Computed values

Formula & Symmetry & System & Functional & Volume [Å³/atom] & measured \\
\hline
CN$_3$Ti$_8$ & C222, #21 & under an applied pressure of 12 GPa & PET-OMAD-S (machine-learned potential) & 11.7 & - \\
Ag2SiO3 & Cmcm & - & SevenNet-l3i5 (machine-learned potential) & 15.5 & Ag2SiO3 (P212121): volume = 13.35 Å³/atom (diffraction) \\
Zn2SeS & P3m1 & +2% uniaxial strain along [11-20] & Stillinger-Weber (force field) & 21.5 & - \\
lead-tin yellow type I (O$_4$Pb$_2$Sn) & P4$_2$/mbc, #135 & under an applied pressure of 2 GPa & DFT (PBE) & 17.7 & - \\
wurtzite AsIn & P6$_3$mc, #186 & - & rSCAN & 28.4 & AsIn (F-43m): volume = 27.79 Å³/atom (diffraction) \\
CsCl-type MgPd & - & - & CHGNet 0.3.0 (machine-learned potential) & 16.2 & volume = 15.78 Å³/atom (diffraction) \\
NbO$_6$Sn$_2$Ti & I4mm, #107 & - & DFT (PBEsol) & 12.9 & - \\
S$_2$SeZn$_3$ & P3m1, #156 & (0001) plane strained biaxially by +1.2% & Stillinger-Weber (force field) & 21.1 & - \\
AlN$_3$ScY & Imm2, #44 & under an applied pressure of 8 GPa & BLYP & 11.6 & - \\
TiTaTe4 & P-3m1 & -1.5% uniaxial strain along [11-20] & PBE+D3(BJ) & 24.9 & - \\
Cr$_2$In$_2$O$_7$Tl$_2$ & P$\bar{3}$m1, #164 & - & PBE+U & 18.6 & - \\
rutile VO2 & P42/mnm & - & DFT (PBEsol) & 9.6 & volume = 9.77 Å³/atom (diffraction) \\
C$_3$NbTaW & P3m1, #156 & (0001) plane strained biaxially by -1% & DFT (r2SCAN) & 10.8 & - \\
GeSc & Cmcm, #63 & (100) plane strained biaxially by +1% & DFT (PBEsol) & 18.8 & - \\
Cs$_2$GeSe$_3$ & C2/m, #12 & - & MACE-MPA-0+D3(BJ) (machine-learned potential) & 37.5 & - \\
SZr & P4/nmm, #129 & (001) plane strained biaxially by -2.25% & revPBE & 17.9 & unstrained SZr (P4/nmm): volume = 19.88 Å³/atom (diffraction) \\
HLaO & Fddd, #70 & under an applied pressure of 3 GPa & DFT (PBE) & 17.0 & - \\
B2 MoTa & - & - & SevenNet-l3i5 (machine-learned potential) & 16.9 & - \\
In$_3$N$_6$Sc$_2$Y & C2/m, #12 & +1.6% uniaxial strain parallel to [010] & PET-OMAD-S (machine-learned potential) & 12.5 & - \\
O$_4$TiW & C2/m, #12 & (001) plane strained biaxially by -1.5% & MACE-MPA-0 (machine-learned potential) & 12.5 & - \\
MgCdTe2 & P-4m2 & -2.4% uniaxial strain along [001] & PET-OMat-S (machine-learned potential) & 35.2 & - \\
CuNiRu & I4mm, #107 & - & PET-OMat-S (machine-learned potential) & 12.2 & - \\
GaP & - & +2% uniaxial strain parallel to [110] & DFT-LDA & 20.1 & unstrained GaP (F-43m): volume = 20.24 Å³/atom (diffraction) \\
N$_6$Nb$_3$TaTi$_2$ & Cm, #8 & - & PET-OMat-S (machine-learned potential) & 10.6 & - \\
As$_2$EuKPt$_2$ & P$\bar{3}$m1, #164 & - & DFT (PBEsol) & 23.6 & - \\
BrInO$_3$Sn & Pmmm, #47 & (001) plane strained biaxially by +2.4% & MACE-MPA-0 (machine-learned potential) & 17.3 & - \\
ordered Hf$_{0.25}$Ti$_{0.75}$O$_2$ & C222, #21 & (001) plane strained biaxially by -3% & PET-OMat-S (machine-learned potential) & 12.0 & - \\
H$_2$Mg$_2$O$_5$Si & Imm2, #44 & - & PBE+D3(BJ) & 11.6 & - \\
GeN$_8$Si$_3$Sn$_2$ & Pm, #6 & -1.2% uniaxial strain parallel to [001] & SevenNet-0 (machine-learned potential) & 12.7 & - \\
CuNi$_2$O$_3$ & C2/m, #12 & -2.4% uniaxial strain parallel to [001] & DFT (PBEsol) & 8.8 & - \\
w-BN & P6$_3$mc, #186 & (0001) plane strained biaxially by +0.75% & DFT (PBE) & 6.1 & unstrained BN (F-43m): volume = 5.91 Å³/atom (diffraction) \\
Ge$_3$Ni$_3$PdSi & Pm, #6 & - & DFT (PBEsol) & 13.5 & - \\